* Sc3Ni2Ag (space group #123), +1.2% (100) biaxial strain: PET-OMAD-S (machine-learned potential) V/N 16.7 A^3/atom
* Cu2ZnHfS4 (space group P-42m): HSE06 hybrid DFT calculated Eg 2.14 eV
* MnNi8Cu2 (space group #12): r2SCAN meta-GGA calculated Eg 0.00 eV
* Ga5N2P2As (space group #44), +1% [010] uniaxial strain: GW (G₀W₀@r2SCAN) calculated minimum direct band gap 1.466 eV
* RbKMgSnTe4 (space group #93): r2SCAN meta-GGA hole effective mass (harmonic mean over directions) 0.936 m₀, ΔE relative to the I222 configuration 71.56 meV per atom
* SnMg2S3 (space group P3m1): PET-OMat-S (machine-learned potential) lowest zone-center optical phonon frequency (negative if imaginary) 19.59 1/cm
* Sr3As2 (space group #164): HSE06 hybrid DFT calculated minimum direct band gap 1.393 eV, hole effective mass (harmonic mean over directions) 0.325 m₀
* Na3Cu3Zn2NiO6 (space group P31m): r2SCAN meta-GGA magnetic moment per atom 0.13 μB/atom
* Ta2CoCu (space group #139): r2SCAN meta-GGA formation energy 0.09 eV per atom
* TaMoN (space group P4/nmm), at 1.5 GPa: r2SCAN meta-GGA V/N 12.3 A^3/atom; vs experiment: TaMoN (P4/nmm) at ambient pressure: volume = 12.34 Å³/atom (diffraction)
* K2BiSbO4 (space group C2): r2SCAN+D3(BJ) hole effective mass (harmonic mean over directions) 1.593 m₀
* Ca3Al3Ge2NbO14 (space group #150), using the Ca3Al3Si2NbO14 cell parameters: r2SCAN meta-GGA incompressibility 125 GPa
* Ti4Zr4CN (space group #12): HSE06 hybrid DFT average DOS within approximately ±0.2 eV of the Fermi level 0.697 states/eV per atom
* ScMnAl (space group #74): MACE-MPA-0 (machine-learned potential) lowest zone-center optical phonon frequency (negative if imaginary) 94.77 1/cm
* Na2Ba2UO2S4 (space group #2), +3% (001) biaxial strain: r2SCAN meta-GGA V/N 24.2 A^3/atom; vs experiment: unstrained Na2Ba2UO2S4 (P-1): volume = 22.92 Å³/atom (100 K, diffraction)
* FePtNi14 (space group Amm2), -1.5% biaxial strain in the (100) plane: r2SCAN meta-GGA calculated Eg 0.00 eV
* CoPtRu2Al4 (space group P4mm): MS0 (remark: doubtful: it includes the strain energy of another functional's geometry) formation energy -0.86 eV per atom
* tetragonal PtS: r2SCAN meta-GGA V/N 18.7 A^3/atom; vs experiment: volume = 18.36 Å³/atom (diffraction)
* Nb15In (space group #221): MACE-MPA-0 (machine-learned potential) formation energy 0.00 eV per atom
* CsMg4PAs2 (space group #123): AM05 V/N 26.4 A^3/atom
* ZrTaV4 (space group #8): PET-OMAD-S (machine-learned potential) formation energy -0.01 eV per atom
* CsRbCu2SSe (space group #38): HSEsol calculated Eg 2.58 eV
* zinc-blende BeSe (space group #216): HSE06 hybrid DFT V/N 17.0 A^3/atom
* SrAu2F12 (space group #115): r2SCAN+D3(BJ) V/N 16.1 A^3/atom